DFT results

r²SCAN gives Li4NH [I41/a] a min. optical phonon freq. at Γ (imag. as negative) of 172.7 cm-1, a ⟨ε_∞⟩ of 4.598, an orientationally averaged refractive index in the long-wavelength limit of 2.144 and a signed birefringence (n_ε − n_ω) of -0.134.

DFT-LDA predicts that Sc3GaAl4N8 [R-3m] has a calculated direct band gap of 1.233 eV.

GGA-PBEsol gives GeSc2SeTe3 [Imm2] (under uniaxial strain of +1.6% in the [010] direction) an energy relative to the unstrained structure of 2.508 meV/atom and a uniaxial stress (tension positive) of 2.000 GPa.

GGA-PBE gives hexagonal-diamond germanium [P63/mmc] (remark: without LO-TO splitting) a highest phonon wavenumber at q = 0 (without LO–TO splitting) of 272 cm-1. Experiment gives it a highest zone-centre phonon of 299 cm⁻¹ (4-layer polytype, powder, Raman).

DFT-LDA gives Be3MnCoZn3 [P-4m2] a DOS within ~0.2 eV of E_F of 0.498 states/eV per atom, a spin polarisation near the Fermi level of 12.46 % and a maximum local spin moment of 1.607 μ_B.

AM05 gives ThPdSn [F-43m] a min. optical phonon freq. at Γ (imag. as negative) of 133.4 cm-1.

GLLB-SC gives ZrSiO4 (zirconium silicate) [F-43m] a conduction-band effective mass of 0.71 mₑ.

GLLB-SC predicts that Ca2BiCl [P3m1] (remark: doubtful) has a harmonic mean of the directional hole effective masses of 0.644 mₑ.

rev-vdW-DF2 gives WTaTe4 [P-6m2] a min. optical phonon freq. at Γ (imag. as negative) of 22.38 cm-1.

DFT-LDA gives tetradymite-type Sb2SeTe2 a volume of 28.7 Å^3/atom. When it is measured, the volume is 30.32 Å³/atom (302 K, diffraction).

GGA-PBE gives Be15Hf6Ni8 [Fm-3m] a magnetic moment per atom of 0.00 μB/atom.

WC gives PdNi [R-3m] (-1% uniaxial strain along [11-20]) a magnetic moment per atom of 0.51 μB/atom.

PET-OMat-S (machine-learned potential) gives CaCdPCl [Pmm2] a volume of 24.3 Å^3/atom.

GGA-PBE predicts that PtAuSn2 [P-3m1] has a volume of 22.2 Å^3/atom.

GGA-PBEsol gives RbBr2I [P4/mmm] a calculated direct band gap of 1.239 eV.

SevenNet-0 (machine-learned potential) predicts that Co2IrSi6 [I4/mmm] has a bulk elastic modulus of 163 GPa.